DFT results

When LuCo3B2 in P6/mmm is calculated with PBE+D3, the total magnetic moment per atom is 0.00 μ_B/atom.
We ran vdW-DF-cx on ZnCr2O4 in Fd-3m (remark: without LO-TO splitting) and found that its maximum zone-center phonon frequency (no LO-TO splitting) is 666 1/cm. Measurements on it find a highest zone-centre phonon of 688 cm⁻¹ (cubic spinel, single crystal, 300 K, Raman scattering).
We ran HSE06 on chalcopyrite copper gallium diselenide in I-42d and found that its C33 is 92.7 GPa, its C44 is 42.6 GPa and its C66 is 42.4 GPa.
When Cs2HgCl4 in Pnma is calculated with revPBE+D3, the E<sub>f</sub> is -1.57 eV/atom.
We ran r2SCAN on AlB2-type vanadium diboride in P6/mmm and found that its K<sub>0</sub> is 296 GPa. In experiments on VB2 (P6/mmm), the bulk modulus is 286 GPa.
We ran PET-MAD (a learned potential that was trained on r²SCAN), at its own relaxed structure and not DFT's on Sn<sub>2</sub>Ir in Fm-3m and found that its atomic volume is 21.6 Å³ per atom. Experiment gives Sn2Ir (Fm-3m) a volume of 21.22 Å³/atom (diffraction).
When Cs<sub>2</sub>In<sub>2</sub>Te<sub>6</sub>O<sub>16</sub> in P-1 is calculated with r²SCAN+rVV10, the E<sub>f</sub> is -1.44 eV/atom.
When Bi4Si3O12 in I-43d is calculated with RPBE (remark: of the electrons alone, at long wavelengths), the index of refraction is 2.01 and the birefringence Δn is 0.000. When Bi4Si3O12 (I-43d) is measured, the refractive index is 2.05 (at 589 nm).